DFT-r2SCAN run on Ca2AuGa [Fm-3m] finished: density of states within about 0.2 eV of the Fermi level = 0.546 states/eV per atom, mean Fermi velocity = 8.227 10⁵ m/s
r²SCAN+D3(BJ)-ATM run on Ta6Nb, (100) film, about 10 Å thick ({210} on the underlying cubic axes), with Hf for the outermost Ta finished: density of states within about 0.2 eV of the Fermi level = 1.383 states/eV per atom
rMS-RPBEl run on trigonal Zr3RuRh2(10-10) surface [No. 164], thickness t = 15.9 Å finished: density of states within about 0.2 eV of the Fermi level = 0.766 states/eV per atom
PBEsol+SOC run on BaPdAlSi2 [I-4m2], (100) surface, 4.3 Å film finished: density of states within about 0.2 eV of the Fermi level = 0.326 states/eV per atom
r²SCAN+SOC run on hexagonal Zr3Pt2PdZn3(10-10) surface [No. 189], thickness t = 18.6 Å finished: density of states within about 0.2 eV of the Fermi level = 0.617 states/eV per atom
DFT-PBEsol run on tetragonal Mg2Rh2Si(100) surface [No. 127], thickness t = 9.1 Å finished: density of states within about 0.2 eV of the Fermi level = 0.539 states/eV per atom
DFT-HSE06 run on orthorhombic Y3Cu2(100) surface [No. 65], thickness t = 6.6 Å finished: density of states within about 0.2 eV of the Fermi level = 0.815 states/eV per atom
r²SCAN+rVV10 run on tetragonal Ni5Cu(110) surface [No. 123], thickness t = 5.2 Å finished: density of states within about 0.2 eV of the Fermi level = 1.198 states/eV per atom, spin polarisation near the Fermi level = -76.35 %, largest spin moment on one atom = 0.901 μB
BEEF-vdW run on Ni4Zn, (110) thin film, ~12 Å slab cut parallel to {210} of the cubic parent structure, with Co occupying the outermost Ni sites finished: density of states within about 0.2 eV of the Fermi level = 1.354 states/eV per atom, spin polarisation near the Fermi level = -65.94 %, largest spin moment on one atom = 1.827 μB
DFT (LDA) run on hexagonal CoNi [No. 187] finished: density of states within about 0.2 eV of the Fermi level = 1.058 states/eV per atom, mean Fermi velocity = 3.151 10⁵ m/s, spin polarisation near the Fermi level = -69.90 %, largest spin moment on one atom = 1.578 μB; vs expt.: CoNi (alloy, Fm-3m): ordered moment 1.8 μB (for Co, neutron diffuse scattering)
DFT-r2SCAN run on Co2ZnSi, (110) film, about 11 Å thick (on the ordered crystal's own axes), with Fe for the outermost Co finished: density of states within about 0.2 eV of the Fermi level = 0.414 states/eV per atom, spin polarisation near the Fermi level = -6.06 %, largest spin moment on one atom = 2.529 μB
DFT-HSE06 run on Hf2Si, (10-10) film, about 12 Å thick finished: density of states within about 0.2 eV of the Fermi level = 0.466 states/eV per atom
BEEF-vdW run on TiRhSi, (100) thin film, thickness ≈ 12 Å finished: density of states within about 0.2 eV of the Fermi level = 0.765 states/eV per atom
DFT-r2SCAN run on Sc5ZrRh6 [Cmmm], (010) surface, 20.2 Å film finished: density of states within about 0.2 eV of the Fermi level = 0.547 states/eV per atom
HISS run on tetragonal CaNiSb2(100) surface [No. 129], thickness t = 10.8 Å (remark: doubtful) finished: density of states within about 0.2 eV of the Fermi level = 0.471 states/eV per atom
DFT-PBEsol run on Ce2Pd2Cd [P4/mbm], (100) surface, 3.8 Å film finished: density of states within about 0.2 eV of the Fermi level = 3.604 states/eV per atom, spin polarisation near the Fermi level = 81.90 %, largest spin moment on one atom = 0.984 μB